Computed values

formula & space group & experimental value & functional & remark & result \\
\hline
cerium iridium hydride (CeIrH$_{4}$) & No. 15 & - & r2SCAN meta-GGA & - & conduction-band effective mass at 12° from [10−1] 0.39 m_e; m$_{e}$* along b 0.43 m_e; conduction-band effective mass at 7° from [101] 1.2 m_e \\
manganese monoboride & No. 141 & MnB (Pnma): volume 8.58 Å³/atom (diffraction) & r2SCAN meta-GGA & - & cell volume per atom 8 Å³/atom \\
praseodymium iron silicide (PrFe$_{2}$Si$_{2}$) & No. 139 & - & r2SCAN meta-GGA & 4f levels left out & theoretical bandgap energy 0.0 eV \\
NaLuPo$_{2}$ & No. 166 & - & r²SCAN+rVV10 & - & distance between the nearest lutetium and polonium atoms 3.11 angstrom; distance between the nearest sodium and polonium atoms 3.27 angstrom \\
Pr$_{2}$Be$_{2}$SiO$_{7}$ melilite & - & - & HSE06 hybrid DFT & 4f levels left out & theoretical smallest direct gap 6.60 eV \\
monoclinic BNi$_2$Zn & C2/m, No. 12 & - & r2SCAN meta-GGA & - & Ni 3d orbital occupancy per atom 8.9; E$_{F}$-referenced center of mass of the occupied Ni 3d partial DOS -2.41 eV; Zn 3d orbital occupancy per atom 10; E$_{F}$-referenced center of mass of the occupied Zn 3d partial DOS -7.62 eV; B 2p orbital occupancy per atom 2.8; E$_{F}$-referenced center of mass of the occupied B 2p partial DOS -5.42 eV \\
TlHgInI2 & P21/m & - & r²SCAN+rVV10 & - & distance between the nearest thallium and mercury atoms 3.14 angstrom; distance between the nearest indium and iodine atoms 3.31 angstrom \\
Na$_{2}$CoCl$_{2}$F$_{2}$ & No. 12 & - & HSE06 hybrid DFT & - & theoretical bandgap energy 4.7 eV \\
ScFe5 & F-43m & - & r2SCAN meta-GGA & - & nearest-neighbour Fe–Fe distance 2.41 angstrom; distance between the nearest scandium and iron atoms 2.83 angstrom \\
ordered Ba$_{0.5}$Sr$_{0.5}$In$_{2}$ & No. 44 & - & r2SCAN meta-GGA & - & main component V$_{zz}$ of the EFG tensor at Ba 4.73 ×10²¹ V/m²; asymmetry parameter η of the Ba EFG tensor 0.00; Ba quadrupolar coupling constant C$_{Q}$ (absolute value) 27.0 MHz; highest pure quadrupole resonance frequency of barium 13.5 MHz; main component V$_{zz}$ of the EFG tensor at Sr 1.42 ×10²¹ V/m²; asymmetry parameter η of the Sr EFG tensor 0.08 \\
Ti-Fe-Ni compound TiFeNi$_{14}$ & No. 123 & - & r2SCAN meta-GGA & - & nearest-neighbour Ni–Ni distance 2.46 angstrom; distance between the nearest iron and nickel atoms 2.49 angstrom; distance between the nearest titanium and nickel atoms 2.49 angstrom \\
Ag7SiF12 & R-3 & - & r2SCAN meta-GGA & - & mass per unit volume 5.79 g/cc \\
Fe$_{3}$(SO$_{4}$)$_{4}$·2H$_{2}$O & No. 14 & - & r²SCAN+U & - & formation energy relative to the convex hull 4 meV per atom; mass per unit volume 3.14 g/cc \\
hafnium vanadium oxide (HfV$_{2}$O$_{6}$) & No. 8 & - & r²SCAN+U shifted to the HSE06 gap & - & index of refraction at 15° to the b-axis for a wavelength of 589 nm 2.25; RI at 589 nm (32° from the c axis) 2.26; n$_{a}$(589 nm) 2.43 \\
potassium tetrathiophosphate & No. 62 & - & HSE06 hybrid DFT & - & theoretical bandgap energy 4.1 eV \\
V-Fe-Ir compound VFe$_{3}$Ir$_{12}$ & No. 123 & - & r2SCAN meta-GGA & - & average Bader volume per V atom 8.3 Å³; average Bader volume per Fe atom 9.0 Å³; average Bader volume per Ir atom 15.5 Å³ \\
Sr-Al-Bi compound Sr$_{3}$Al$_{2}$Bi$_{4}$ & No. 15 & - & r²SCAN+rVV10 & - & mean net atomic charge of Sr from Bader analysis 1.41 e; mean net atomic charge of Al from Bader analysis 1.45 e; mean net atomic charge of Bi from Bader analysis -1.78 e \\
Sc4Pt2CuZn & R-3m & - & r2SCAN meta-GGA & - & second-order elastic constant C$_{11}$ 188 GPa; second-order elastic constant C$_{12}$ 90.3 GPa; second-order elastic constant C$_{13}$ 81.8 GPa; second-order elastic constant C$_{33}$ 197 GPa; second-order elastic constant C$_{44}$ 41.3 GPa; second-order elastic constant C$_{14}$ -10.4 GPa \\
zinc indium aluminum selenide (ZnInAlSe$_{4}$) & No. 82 & - & r²SCAN+rVV10 & - & distance between the nearest aluminum and selenium atoms 2.40 angstrom; distance between the nearest zinc and selenium atoms 2.46 angstrom; distance between the nearest indium and selenium atoms 2.60 angstrom \\
C18H12FNO3 & P-1 & - & r²SCAN+rVV10 & - & main component V$_{zz}$ of the EFG tensor at N -11.2 ×10²¹ V/m²; asymmetry parameter η of the N EFG tensor 0.07; N quadrupolar coupling constant C$_{Q}$ (absolute value) 5.55 MHz; highest pure quadrupole resonance frequency of nitrogen 4.27 MHz; main component V$_{zz}$ of the EFG tensor at F 27.5 ×10²¹ V/m²; asymmetry parameter η of the F EFG tensor 0.16 \\
Ba4YSbO8 & Cmmm & - & r2SCAN meta-GGA & - & E(VB) − E(VB−1) 0.19 eV \\
lithium vanadium ruthenium silicide (LiVRuSi) & No. 216 & - & r2SCAN meta-GGA & - & conduction-band density-of-states effective mass 1.2 m_e; conduction band effective density of states N$_{c}$ at 300 K 3.3e+19 cm^-3; energy separation between the two lowest conduction bands 0.94 eV; hole effective mass m$_{h}$* 0.76 m_e; hole DOS effective mass 3.2 m_e; 300 K effective density of valence-band states N$_{V}$ 1.4e+20 cm^-3 \\
PdSe$_{2}$I$_{6}$ & No. 2 & - & r²SCAN+rVV10 & - & distance between the nearest palladium and selenium atoms 2.46 angstrom; distance between the nearest selenium and iodine atoms 2.56 angstrom; distance between the nearest palladium and iodine atoms 2.63 angstrom \\
Li5TaO5 & C2/m & - & r2SCAN meta-GGA & - & mean net atomic charge of Li from Bader analysis 0.89 e; mean net atomic charge of Ta from Bader analysis 3.00 e; mean net atomic charge of O from Bader analysis -1.49 e \\